First-principles data

Q: What does r²SCAN+rVV10 give for Cd5PbS5Se (space group P3m1) (at 0.5 GPa)?
A: The calculated minimum direct band gap is 1.237 eV.

Task: estimate the DFT-HSE06 result for rock-salt germanium(II) selenide (space group Fm3̄m).
Answer: calculated minimum direct band gap 0.225 eV
In the lab, GeSe (Pnma) shows a smallest direct gap of 1.15 eV (single crystal, room-temperature absorption).

Q: What does HSE06@PBE give for wurtzite AlN (space group P63mc)?
A: The calculated minimum direct band gap is 5.602 eV.
As measured, AlN (P63mc) has a band gap of 6.28 eV (wurtzite, 300 K).

Q: What does vdW-DF-C09 give for cadmium zinc selenide (CdZnSe₂) (space group R3m)?
A: The calculated minimum direct band gap is 0.712 eV.
When CdZnSe2 (alloy, F-43m) is measured, the band gap is 2.1 eV (experimental value quoted from Adachi's 2009 compilation).

Task: estimate the HSEsol result for a sheet of HfSe2.
Answer: calculated minimum direct band gap 2.177 eV

Q: What does HSE03 give for CaSrAsI (space group Pmm2) (+1% (001) biaxial strain)?
A: The calculated minimum direct band gap is 1.543 eV.

Task: estimate the HSE06@PBE result for lithium gallium aluminum oxide (Li₂GaAlO₄) (space group C2/m).
Answer: calculated minimum direct band gap 6.820 eV

Q: What does HSE06@PBE give for zirconium tin sulfide (ZrSn₃S₈) (space group R3̄m)?
A: The calculated minimum direct band gap is 1.606 eV.

Task: estimate the DFT-HSE06 result for yttrium scandium indium nitride (YSc₂InN₄) (space group P2/m).
Answer: calculated minimum direct band gap 1.857 eV

Task: estimate the WC result for Pb2ZrTiO6 (space group Fm-3m).
Answer: calculated minimum direct band gap 2.429 eV

Q: What does DFT-PBEsol give for Al₅As₃Sb₂ (space group R3m)?
A: The calculated minimum direct band gap is 0.593 eV.

Q: What does HSE06@PBE give for ZnSO₄ (anhydrous zinc sulfate) (space group F4̄3m)?
A: The calculated minimum direct band gap is 6.205 eV.

Task: estimate the DFT-HSE06 result for PbGeC2 (space group P3m1) (on the lattice of PbSiC2).
Answer: calculated minimum direct band gap 1.245 eV

Task: estimate the PBE0@PBE result for InNa₅Se₂S₂ (space group P2₁).
Answer: calculated minimum direct band gap 3.368 eV

Task: estimate the AM05 result for sodium tantalum niobium oxide (Na₂TaNbO₆) (space group R3) (+0.75% (0001) biaxial strain).
Answer: calculated minimum direct band gap 4.206 eV

Q: What does DFT-HSE06 give for HfTi3O8 (space group P2/m) (-1.5% biaxial strain in the (001) plane)?
A: The calculated minimum direct band gap is 3.610 eV.

Task: estimate the DFT-PBE result for scandium indium nitride (Sc₃In₂N₅) (space group C2/m).
Answer: calculated minimum direct band gap 1.676 eV

Task: estimate the DFT-PBE result for 4H-elemental silicon.
Answer: calculated minimum direct band gap 1.224 eV
As measured, Si (diamond, Fd-3m) has a smallest direct gap of 3.35 eV (0 K, at zone centre).

Task: estimate the HSE06@PBE result for calcium cadmium zinc oxide (CaCd₂ZnO₄) (space group P3m1).
Answer: calculated minimum direct band gap 1.799 eV

Task: estimate the DFT-PBE result for Ca₂SnO₄ (dicalcium stannate) (space group Pbam) (-0.5% [001] uniaxial strain).
Answer: calculated minimum direct band gap 2.800 eV
As measured, unstrained Ca2SnO4 (Pbam) has a band gap of 5.05 eV.

Task: estimate the GW (G0W0 from PBE) result for cubic perovskite lead metastannate.
Answer: calculated minimum direct band gap 3.285 eV
Experimentally, PbSnO3 (Fd-3m) has a band gap of 2.8 eV (powder, UV-vis diffuse reflectance).

Task: estimate the HSE06@PBE result for CdHgPCl (space group Pmm2) (-1.2% biaxial strain in the (010) plane).
Answer: calculated minimum direct band gap 1.893 eV

Task: estimate the DFT-PBEsol result for TlLuS2 (space group R-3m) (-1% uniaxial strain along [0001]).
Answer: calculated minimum direct band gap 2.120 eV

Task: estimate the LDA (VWN) result for gold bismuth chloride (AuBiCl₄) (space group Cmmm) (1.5 GPa).
Answer: calculated minimum direct band gap 0.869 eV